RPBE run on B4 zinc oxide finished: bulk modulus B0 = 116 GPa [expt.: bulk modulus = 142.6 GPa (zincite, single crystal, 298 K, adiabatic, constant electric field)]
PET-OMat, Reuss's bound at 300 K, on a structure that the potential relaxed and DFT didn't run on scheelite-type lead tungstate (I4_1/a, #88) finished: bulk modulus B0 = 61 GPa [expt.: bulk modulus = 66 GPa (powder, equation of state fitted to measured pressure-volume data)]
vdW-DF-cx run on Bi12TiO20 (I23) finished: bulk modulus B0 = 63 GPa
vdW-DF2 run on gadolinium aluminate perovskite (Pnma, #62) finished: bulk modulus B0 = 172 GPa [expt.: bulk modulus = 203 GPa (perovskite, isotropic aggregate)]
revPBE run on lead (Pb) (Fm-3m, #225) finished: bulk modulus B0 = 36 GPa [expt.: bulk modulus = 43 GPa (300 K)]
r2SCAN0 run on cubic rubidium borohydride (F-43m, #216) finished: bulk modulus B0 = 14 GPa [expt.: RbBH4 (Fm-3m): bulk modulus = 14.5 GPa]
revPBE run on cobalt(II) fluoride (CoF2) (P4_2/mnm, #136) finished: bulk modulus B0 = 88 GPa [expt.: bulk modulus = 102 GPa]
PBEsol, Reuss's bound at 300 K, on the crystal relaxed again in that run on chalcopyrite zinc tin phosphide finished: bulk modulus B0 = 71 GPa [expt.: bulk modulus = 69.4 GPa (chalcopyrite, 298 K)]
BEEF-vdW run on Zn4Si2O7(OH)2·H2O (Imm2, #44) finished: bulk modulus B0 = 77 GPa [expt.: bulk modulus = 70 GPa (hemimorphite, isothermal, pressure derivative fixed at 4, X-ray diffraction)]
HSEsol run on rhodium triantimonide (RhSb3) (Im-3, #204) finished: bulk modulus B0 = 111 GPa [expt.: bulk modulus = 95 GPa (skutterudite, powder, 298 K, Birch fit below 10 GPa, B0' fixed at 6, high-pressure XRD)]
BLYP run on osmium (Os) (P6_3/mmc, #194) finished: bulk modulus B0 = 347 GPa [expt.: bulk modulus = 400 GPa (hcp, approximate value)]
PBEsol, Reuss's bound at 300 K, on the crystal relaxed again in that run on beta-HfB2O5 finished: bulk modulus B0 = 220 GPa [expt.: bulk modulus = 223 GPa (single crystal, synchrotron single-crystal X-ray diffraction in a diamond anvil cell)]
HSEsol run on wolframite-type indium niobate finished: bulk modulus B0 = 196 GPa [expt.: bulk modulus = 179 GPa (powder, synchrotron X-ray diffraction under pressure)]
DFT (PBE) run on iridium triarsenide (IrAs3) (Im-3, #204) finished: bulk modulus B0 = 129 GPa [expt.: bulk modulus = 150 GPa (skutterudite)]
HSE06 hybrid DFT run on Re2C (P6_3/mmc, #194) finished: bulk modulus B0 = 450 GPa [expt.: bulk modulus = 375 GPa (single crystal, single-crystal XRD under compression)]
BLYP run on rock salt zirconium carbide finished: bulk modulus B0 = 207 GPa [expt.: bulk modulus = 214.2 GPa (NaCl type (B1), 298 K, sample density 6.118 g/cm3)]